We ran GW (G0W0 from PBE) on KSnP [P6_3mc] and found that its theoretical band gap is 1.41 eV.
We ran r2SCAN meta-GGA on InGa3As2P2 [Pm] (m/n superlattice, m = 2, n = 2) and found that its volume is 22.8 Å³ per atom.
When 2H-silver cobalt oxide [P6_3/mmc] is calculated with DFT (PBEsol), the volume is 10.7 Å³ per atom.
We ran r2SCAN meta-GGA on NbMoS4 [P-6m2] (remark: doubtful: it includes the strain energy of another functional's geometry) and found that its formation energy is -1.09 eV per atom.
When SnGeSi4 [Pmma] (m/n superlattice, m = 2, n = 2) is calculated with DFT (PBEsol), the volume is 22.6 Å³ per atom.
We ran PET-MAD-S 1.6 (machine-learned potential) on Cs2PtC2 [P-3m1] and found that its volume is 29.0 Å³ per atom. When it is measured, the volume is 28.71 Å³/atom (diffraction).
We ran DFT (PBE) on PdCoSi2 [Pmc21] and found that its density of states within about 0.4 eV of the Fermi level is 0.319 states/eV per atom.
When HfTiO4 (hafnium titanate) [I-4m2] (m/n superlattice, m = 1, n = 1) is calculated with B3LYP, the theoretical band gap is 3.96 eV. Experiment gives HfTiO4 (orthorhombic, Pbcn) an optical gap of 3.42 eV (film, as deposited, indirect allowed transition, XPS Hf:Ti 0.48:0.52, optical absorption).
We ran r2SCAN meta-GGA on a sheet of PtSe2 (two layers, parallel, Se over a deeper Se) and found that its ionization potential is 5.04 eV.
When TiW2VC2 [Pm] is calculated with optB88-vdW, the density of states within about 0.4 eV of the Fermi level is 0.451 states/eV per atom.
When SrH2 (strontium hydride) [Fm-3m] is calculated with DFT (PBE), the longitudinal speed of sound in a polycrystal is 4.906 km/s, the transverse speed of sound in a polycrystal is 2.980 km/s and the elastic Debye temperature is 380.8 K.
We ran DFT-LDA on HfZrTaNbS8 [P2/m] (m/n superlattice, m = 1, n = 1) (remark: doubtful) and found that its density of states within about 0.4 eV of the Fermi level is 0.374 states/eV per atom.
We ran HSE06 hybrid DFT on a sheet of WSSe (bilayer, 0° twist, Se atop W) (remark: doubtful) and found that its ionization potential is 6.06 eV.
We ran PET-OMat-S+D3(BJ) (machine-learned potential) on a sheet of InGaS2 (two layers, turned 180°, S over S) and found that its binding energy of the two layers is 0.189 J/m².
We ran PET-OMAD-S+D3(BJ) (machine-learned potential) on a sheet of InTe (indium monotelluride) (bilayer, 0° twist, Te atop In) and found that its binding energy of the two layers is 0.495 J/m².
We ran DFT (PBE) on VCrS4 [P222_1] (m/n superlattice, m = 2, n = 2) and found that its density is 2.544 g/cm³, its mean distance to the nearest neighbour is 2.186 Å, its lattice constant a is 5.563 Å, its lattice constant b is 9.770 Å, its lattice constant c is 5.552 Å and its mean distance from Cr to its 4 nearest neighbours is 2.193 Å.
When La2MnCoSi2 [P-4m2] is calculated with SevenNet-l3i5 (machine-learned potential), the volume is 20.2 Å³ per atom.
We ran TPSS on PdIrCo2Si4 [Pm] (m/n superlattice, m = 1, n = 1) and found that its density of states within about 0.4 eV of the Fermi level is 0.359 states/eV per atom.
We ran DFT (PBE) on Sb3AlAs2P2 [Pm] (m/n superlattice, m = 2, n = 2) and found that its formation energy is 0.01 eV per atom.
When MnP (manganese phosphide) [Pnma] is calculated with PET-OMat-S (machine-learned potential), the formation energy is -0.66 eV per atom. In experiments on it, the formation enthalpy is -23 kcal/mol (298 K).
When a sheet of Ga2TeSe (bilayer, parallel stacking, Se above a hollow site) is calculated with PBE+D3(BJ) (remark: doubtful), the electron affinity is 3.87 eV.
We ran DFT (PBEsol) on RuCoNi [P3m1] and found that its density of states within about 0.4 eV of the Fermi level is 1.479 states/eV per atom, its spin polarisation near the Fermi level is -19.83 % and its largest spin moment on one atom is 1.540 μB.
We ran r2SCAN meta-GGA on HfZrS2TeSe [P3m1] (m/n superlattice, m = 4, n = 4) and found that its density of states within about 0.4 eV of the Fermi level is 0.143 states/eV per atom.
When NaLiTaNbO6 [R3] (m/n superlattice, m = 2, n = 2) is calculated with r2SCAN meta-GGA, the volume is 11.3 Å³ per atom.